| Crystal | Space group | Case | Theory | Remark | Result | experimental value |
|---|---|---|---|---|---|---|
| wurtzite gallium monophosphide | - | - | HSE06 | - | calculated minimum vertical band gap 2.212 eV | GaP (P63mc): band gap = 2.19 eV (nanostructure, film, 10 K, photoluminescence excitation) |
| orthorhombic CaMnBiBr | Pmm2, orthorhombic | - | MACE-MPA-0 (machine-learned potential) | not the ground state; doubtful: it relaxed to a cell whose proportions differ from the given one's by over 8% | volume per atom 30.1 A^3/atom | - |
| cubic KCuO | F4̄3m, cubic | - | MACE-MPA-0 (machine-learned potential) | - | formation energy -0.22 eV per atom | - |
| tetragonal manganese distannide (MnSn₂) | I4/mcm, tetragonal | - | WC | - | electronic DOS in a window of about ±0.2 eV centered on the Fermi energy 0.553 states/eV per atom; spin polarisation near the Fermi level -29.08 %; largest on-site spin moment 2.335 μ_B | ordered moment = 2.33 μB (for Mn) |
| orthorhombic MgNi₂Mn₂O₈ | Cmce, orthorhombic | - | PBE+U | - | formation energy -1.57 eV per atom | - |
| tetragonal gallium(III) phosphate (GaPO₄) | I4̄, tetragonal | - | MACE-MPA-0 (machine-learned potential) | - | volume per atom 16.0 A^3/atom | GaPO4 (P3121): volume = 12.74 Å³/atom (293 K, diffraction) |
| rhombohedral lanthanum aluminium oxide | - | - | LAK | doubtful: it includes the strain energy of another functional's geometry | relative energy E_rel (reference: Imma structure) -0.10 meV per atom | - |
| rhombohedral Pb₂NI | R3̄m, rhombohedral | - | r²SCAN+rVV10 | - | electronic DOS in a window of about ±0.2 eV centered on the Fermi energy 0.102 states/eV per atom | - |
| tetragonal Hf₂CoPt₃Si₄ | P4̄m2, tetragonal | +1.5% biaxial strain in the (001) plane | PBE | - | a 3.963 Å; unit-cell parameter c 9.961 Å; calculated density 11.82 g/cm^3; average distance from each atom to its closest neighbor 2.466 Å; shortest Hf–neighbor distance in the first coordination shell 3.003 Å; longest Hf–X distance (X = first-shell neighbor) 3.270 Å | - |
| rhombohedral SrSn₂As₂ | R3̄m, rhombohedral | - | MACE-MPA-0 (machine-learned potential) | - | volume per atom 28.4 A^3/atom | volume = 27.27 Å³/atom (diffraction) |
| 1T-stannic selenide | - | - | HSE06 | doubtful: the step to a band edge, which was taken from another method's bands, may not hold here | calculated minimum vertical band gap 1.131 eV | smallest direct gap = 1.62 eV (CdI2 type (C6), direct transition, optical absorption) |
| trigonal Ga₃PAs₂ | P3m1, trigonal | - | r²SCAN | - | second-order elastic constant C33 163.7 GPa; second-order elastic constant C44 45.21 GPa; isotropic Poisson ratio (VRH) 0.230; empirical-model Hv 7.684 GPa; polycrystalline longitudinal sound velocity 5.424 km/s; shear sound speed (polycrystalline) 3.212 km/s | - |
| CaF2-type cobalt disilicide | - | at 2 GPa | r²SCAN | - | volume per atom 12.4 A^3/atom | CoSi2 (Fm-3m) at ambient pressure: volume = 12.87 Å³/atom (diffraction) |
| orthorhombic Ti₈CN₃ | C222, orthorhombic | at 4 GPa | PBEsol | - | electronic DOS in a window of about ±0.4 eV centered on the Fermi energy 0.498 states/eV per atom | - |
| hexagonal Ge₃Si₃N₈ | P6̄, hexagonal | - | LDA | - | calculated minimum vertical band gap 2.908 eV | - |
| B3 zinc monoxide | - | - | SCAN | without LO-TO splitting | highest-frequency Γ mode without LO–TO splitting 380 1/cm | ZnO (P63mc): highest zone-centre phonon = 552 cm⁻¹ (the silent B1 mode, at 10 K, by inelastic neutron scattering, on a single crystal) |
| orthorhombic magnesium germanium nitride | Pna2₁, orthorhombic | -2.25% biaxial strain in the (001) plane | PBE | - | a 5.425 Å; b-axis lattice constant 6.509 Å; unit-cell parameter c 5.292 Å; calculated density 4.442 g/cm^3; average distance from each atom to its closest neighbor 1.909 Å; shortest Ge–neighbor distance in the first coordination shell 1.858 Å | MgGeN2 (Pna21): a = 5.502, b = 6.625, c = 5.184 Å (293 K, powder XRD, on the paper's own axes); unstrained MgGeN2 (Pna21): density = 4.41 g/cm³ (X-ray density, X-ray powder diffraction) |
| SiO2 | P6222 | - | PBE | - | volume per atom 14.0 A^3/atom | volume = 13.23 Å³/atom (diffraction) |
| Ag3Ni3Sn2 | P-4m2 | - | PBEsol | - | electronic DOS in a window of about ±0.2 eV centered on the Fermi energy 0.504 states/eV per atom | - |
| monoclinic WIr₃O₈ | C2/m, monoclinic | +1.5% biaxial strain in the (100) plane | PBEsol | - | a 8.907 Å; b-axis lattice constant 6.365 Å; unit-cell parameter c 4.586 Å; calculated density 11.35 g/cm^3; average distance from each atom to its closest neighbor 1.964 Å; shortest O–neighbor distance in the first coordination shell 1.951 Å | - |
| trigonal MgCd₂Se₃ | P3m1, trigonal | - | PBE | - | volume per atom 28.9 A^3/atom | - |
| PdCd | P-6m2 | - | r²SCAN | - | B0 115 GPa | - |
| ZrTi2O6 | C2 | - | PBE | - | volume per atom 21.6 A^3/atom | - |
| tetragonal In₅PAs₄ | I4̄m2, tetragonal | +1.5% uniaxial strain along [110] | GFN1-xTB (tight binding) | - | E_strain 0.580 meV per atom; stress along the uniaxial loading direction (positive for tension) 0.457 GPa | - |